With hybrid DFT (HSE06), we obtain for PmAg2PuO6 in R-3 (remark: 4f levels left out) a calculated lowest direct bandgap of 2.38 eV.
With GW (G0W0 from r2SCAN), we obtain for tantala (Ta$_{2}$O$_{5}$) in Cm, monoclinic a calculated lowest direct bandgap of 5.02 eV, a spectral weight of the quasiparticle peak at the VBM of 0.75, a spectral weight of the quasiparticle peak at the CBM of 0.80, a calculated band-gap energy (incl. SOC) of 4.89 eV and a calculated minimum direct band gap with spin-orbit coupling of 4.97 eV. In experiments on Ta2O5 (Amm2), the band gap is 4.0 eV (powder, diffuse reflectance). In experiments on Ta2O5 (phase not stated), the band gap is 4.0 eV (n-type).
Calculations on FrNiSe$_{2}$O$_{8}$ in P-1, triclinic with r2SCAN+U yield a calculated lowest direct bandgap of 0.85 eV and a calculated band-gap energy (incl. SOC) of 0.78 eV.
With hybrid DFT (HSE06), we obtain for TlPuO4 in P21/c a calculated lowest direct bandgap of 3.01 eV.
Calculations on C$_{4}$H$_{2}$N$_{2}$O$_{2}$STl$_{2}$ in P2$_{1}$/c, monoclinic with hybrid DFT (HSE06) yield a calculated lowest direct bandgap of 3.36 eV, a calculated band-gap energy (incl. SOC) of 3.08 eV and a calculated minimum direct band gap with spin-orbit coupling of 3.22 eV.
Calculations on C$_{12}$H$_{6}$F$_{2}$N$_{2}$O$_{2}$ in P-1, triclinic with hybrid DFT (HSE06) yield a calculated lowest direct bandgap of 3.90 eV and a calculated band-gap energy (incl. SOC) of 3.78 eV.
Calculations on Zn2(SO3)(SO4) in P-1 with hybrid DFT (HSE06) yield a calculated lowest direct bandgap of 5.38 eV and a calculated band-gap energy (incl. SOC) of 5.27 eV.
Calculations on La$_{3}$Ge$_{6}$N$_{11}$ in P4bm, tetragonal with hybrid DFT (HSE06) yield a calculated lowest direct bandgap of 4.28 eV and a calculated band-gap energy (incl. SOC) of 4.25 eV.
With DFT (r2SCAN), we obtain for Rb2Li2HfO4 in C2/m a calculated lowest direct bandgap of 4.52 eV and a calculated band-gap energy (incl. SOC) of 4.35 eV.
With hybrid DFT (HSE06), we obtain for Sr2InO3Br in P4/nmm a calculated lowest direct bandgap of 4.39 eV and a calculated band-gap energy (incl. SOC) of 3.63 eV.
With hybrid DFT (HSE06), we obtain for C$_{13}$H$_{21}$Cl$_{2}$Ir in P-1, triclinic a calculated lowest direct bandgap of 3.84 eV, a calculated band-gap energy (incl. SOC) of 3.68 eV and a calculated minimum direct band gap with spin-orbit coupling of 3.69 eV.
Calculations on FrCeCdSe3 in Cmcm with hybrid DFT (HSE06) yield a calculated lowest direct bandgap of 3.00 eV.
Calculations on RbTlZnF6 in P312 with hybrid DFT (HSE06) yield a calculated lowest direct bandgap of 5.28 eV, a calculated band-gap energy (incl. SOC) of 5.16 eV and a calculated minimum direct band gap with spin-orbit coupling of 5.28 eV.
With DFT (r2SCAN), we obtain for Zn$_{3}$Ag$_{6}$F$_{14}$ in P3, trigonal a calculated lowest direct bandgap of 0.37 eV.
Calculations on Fr2NpO4 in I4/mmm with DFT (r2SCAN) yield a calculated lowest direct bandgap of 1.66 eV and a calculated band-gap energy (incl. SOC) of 1.13 eV.
Calculations on FeMgBr$_{4}$ in C2/m, monoclinic with hybrid DFT (HSE06) yield a calculated lowest direct bandgap of 3.29 eV.
Calculations on YLaO$_{2}$I$_{2}$ in P4mm, tetragonal with hybrid DFT (HSE06) yield a calculated lowest direct bandgap of 4.61 eV, a calculated band-gap energy (incl. SOC) of 4.08 eV and a calculated minimum direct band gap with spin-orbit coupling of 4.25 eV.
Calculations on Ti$_{2}$SrF$_{10}$ in C2/c, monoclinic with hybrid DFT (HSE06) yield a calculated lowest direct bandgap of 6.14 eV and a calculated band-gap energy (incl. SOC) of 6.10 eV.
Calculations on MgRb$_{2}$HF$_{3}$ in Immm, orthorhombic with hybrid DFT (HSE06) yield a calculated lowest direct bandgap of 6.75 eV and a calculated band-gap energy (incl. SOC) of 6.04 eV.
Calculations on 87R-SiC in R3m with hybrid DFT (HSE06) yield a calculated lowest direct bandgap of 4.10 eV and a calculated band-gap energy (incl. SOC) of 2.87 eV. As measured, SiC (3C, F-43m) has a smallest direct gap of 6.0 eV (298 K). As measured, SiC (phase not stated) has a band gap of 2.86 eV (single crystal, 300 K, optical absorption).
Calculations on Fe$_{2}$BaF$_{7}$ in P2$_{1}$/c, monoclinic with r2SCAN+U yield a calculated lowest direct bandgap of 2.74 eV.
Calculations on Fe$_{2}$YO$_{4}$ in C2/m, monoclinic with hybrid DFT (HSE06) yield a calculated lowest direct bandgap of 0.90 eV.
With hybrid DFT (HSE06), we obtain for CrNa$_{2}$KBr$_{6}$ in R3, rhombohedral a calculated lowest direct bandgap of 3.29 eV.
Calculations on C$_{12}$H$_{18}$N$_{6}$O in C2/c, monoclinic with hybrid DFT (HSE06) yield a calculated lowest direct bandgap of 4.00 eV and a calculated band-gap energy (incl. SOC) of 3.94 eV.
Calculations on gadolinium titanate (Gd$_{2}$Ti$_{2}$O$_{7}$) in C2/m, monoclinic with hybrid DFT (HSE06) yield a calculated lowest direct bandgap of 5.76 eV. As measured, Gd2Ti2O7 (cubic pyrochlore, Fd-3m) has a band gap of 3.5 eV.
Calculations on PdYbF$_{6}$ in R-3, rhombohedral with hybrid DFT (HSE06) yield a calculated lowest direct bandgap of 2.58 eV.
With hybrid DFT (HSE06), we obtain for BaNp2F8 in C2/m a calculated lowest direct bandgap of 3.85 eV.
Calculations on Cu$_{3}$Se$_{2}$O$_{6}$I$_{2}$ in C2/m, monoclinic with hybrid DFT (HSE06) yield a calculated lowest direct bandgap of 2.31 eV and a calculated band-gap energy (incl. SOC) of 2.02 eV.
Calculations on GaBiTe$_{2}$ in R-3m, rhombohedral with hybrid DFT (HSE06) yield a calculated lowest direct bandgap of 0.36 eV and a calculated band-gap energy (incl. SOC) of 0.00 eV.
Calculations on LaNpBr6 in P-6 with hybrid DFT (HSE06) yield a calculated lowest direct bandgap of 3.85 eV.
With hybrid DFT (HSE06), we obtain for CrInMnS$_{4}$ in Imma, orthorhombic a calculated lowest direct bandgap of 2.25 eV.
With hybrid DFT (HSE06), we obtain for GaCuBa$_{2}$S$_{4}$ in P2$_{1}$/m, monoclinic a calculated lowest direct bandgap of 2.61 eV and a calculated band-gap energy (incl. SOC) of 2.45 eV.